Simulation summary

* Mg2Si (magnesium silicide) [Fm-3m]: B3LYP calculated Eg (direct) 3.089 eV [lab value: smallest direct gap 2.1 eV (fluorite, Γ15 to Γ1 transition, from optical spectra)]
* AgCNi3 [Pm-3m]: revPBE D(E) averaged from about 0.2 eV below to about 0.2 eV above EF 0.875 states/eV per atom, electron spin polarization in an energy window around EF 13.68 %, maximum spin magnetic moment on a single atom 0.225 μB
* Al3AsPSb [Imm2]: TPSS calculated electronic band gap 1.15 eV
* ordered Si0.75Ge0.25O2 [Immm]: PBEsol hole conductivity effective mass (directional harmonic mean) 1.244 m0, modulus of rigidity (Hill average) 184.4 GPa, Young's modulus (Voigt–Reuss–Hill average) 452.3 GPa, highest zone-center phonon frequency of the computed cell 904.5 cm-1, ΔE_mix vs. P42/mnm GeO2 and P42/mnm SiO2 19.23 meV per atom, Poisson's ratio νH in the Hill approximation 0.226
* 3C-silicon carbide [F-43m], at 5 gigapascals: PET-MAD-S 1.6 (machine-learned potential) (remark: without LO-TO splitting) highest optical phonon frequency at Γ 776 cm-1 [lab value: SiC (3C (zinc blende), F-43m) at ambient pressure: highest zone-centre phonon 797.5 cm⁻¹ (292 K, FTIR reflectance)]
* InScN2 [R3m]: PBEsol single-crystal elastic constant C13 90.55 GPa, single-crystal elastic constant C33 228.1 GPa, single-crystal elastic constant C44 35.02 GPa, Poisson's ratio νH in the Hill approximation 0.354, aggregate compressional wave velocity VP 6.201 km s⁻¹, S-wave velocity of the polycrystalline material 2.946 km s⁻¹
* AlLi2Rh [F-43m]: PBEsol density 4.560 g cm⁻³, mean nearest-neighbour (NN) spacing 2.571 Å, a 5.938 Å, average Rh-site bond length (8 nearest neighbors) 2.571 Å [lab value: a = 6.011 Å (diffraction)]
* CHfN2Ti2 [I4mm]: PBEsol a 3.070 Å, unit cell dimension c 13.15 Å, density 8.421 g cm⁻³, mean nearest-neighbour (NN) spacing 2.102 Å
* rock-salt rubidium bromide, at 1.5 gigapascals: PBEsol bulk elastic modulus 21 GPa [lab value: RbBr (Fm-3m) at ambient pressure: bulk modulus 13.8 GPa]
* Ni3S2Sc2 [R-3m]: MACE-MPA-0 (machine-learned potential) bulk elastic modulus 87 GPa
* HfN3NbTa [I4mm]: r2SCAN+SOC calculated electronic band gap 0.00 eV
* Ba2Mg4Bi3As [Cm]: LDA mean atomic volume 30.6 Å³ per atom
* rhombohedral aluminum carbide, +1.6% uniaxial deformation along [0001]: LDA strain energy per atom 3.203 meV per atom, uniaxial stress (+ tensile, − compressive) 5.704 GPa
* Mo2Ta [P-3m1]: PET-MAD-S 1.6 (machine-learned potential) single-crystal elastic constant C44 87.48 GPa, Poisson's ratio νH in the Hill approximation 0.297, aggregate compressional wave velocity VP 4.788 km s⁻¹, S-wave velocity of the polycrystalline material 2.572 km s⁻¹, Debye temperature from elastic wave velocities 336.4 K
* ordered Sc0.5Ga0.5N [P3m1]: PBEsol bulk elastic modulus 157 GPa
* Nb2Ta [Fd-3m]: PBEsol mean atomic volume 18.1 Å³ per atom